C20H10Cl2N2O2 (P-1): theory against experiment

Volume
- calculated, r²SCAN+rVV10: 9.86 Å³/atom
- lab: 10.48 Å³/atom (300 K, diffraction)
- lab: 10.15 Å³/atom (93 K, diffraction)
- lab: 10.18 Å³/atom (93 K, diffraction)